TiNb2Mo2N5 (space group P3m1) | DFT-r2SCAN | volume per atom: 10 Å^3/atom
ZnIn2SnO6 (space group R3), -2.4% uniaxial strain along [0001] | v2-sregTM | calculated band gap E$_g$: 1.5 eV
SiH3Br (space group Cmc21), at 1 GPa | TASK | calculated band gap E$_g$: 6.6 eV
LuCuOS (space group R$\bar{3}$m, rhombohedral) | DFT-r2SCAN | hole effective mass m$_h$* harmonically averaged over directions: 0.852 m₀
SrCd$_2$P$_2$ (space group P$\bar{3}$m1, trigonal), on the lattice of CaCd2P2 | DFT-HSE06 | calculated band gap E$_g$: 1.6 eV [experiment: SrCd2P2 (P-3m1): band gap 1.29 eV (a direct gap, at 298 K, by photoluminescence, on a powder)]
ZrCuAl$_2$ (space group P4/mmm, tetragonal) | DFT-r2SCAN | ρ(300 K): 14 micro-ohm cm
Sc$_2$TaAsO$_8$ (space group Cmmm, orthorhombic) | HISS | calculated band gap E$_g$: 3.9 eV
Ti$_4$Fe (space group I4/m, tetragonal), at 3 GPa | DFT-r2SCAN | volume per atom: 15 Å^3/atom
BaFCl (space group P4/nmm, tetragonal) | G0W0+BSE | n$_{BSE}$(589 nm): 1.713 [experiment: refractive index 1.64 (tetragonal, at 589 nm)]
Ga$_2$S$_2$Te (space group R3m, rhombohedral) | r²SCAN+rVV10 | D(E) averaged from about 0.2 eV below to about 0.2 eV above E$_F$: 0.239 states/eV per atom
Hf$_2$ZrNi$_4$Sb$_4$ (space group I$\bar{4}$2m, tetragonal) | r²SCAN+rVV10 | volume per atom: 20 Å^3/atom
WMo3N4 (space group P-3m1) | DFT-HSE06 | volume per atom: 10 Å^3/atom